Calculated properties

[HSE06+D3] YCl3 (P63/mmc): V/N = 30.8 Å³ per atom [lab value: YCl3 (C2/m): volume 31.05 Å³/atom (diffraction)]
[r²SCAN] Nb2CN (R-3m): V/N = 11.1 Å³ per atom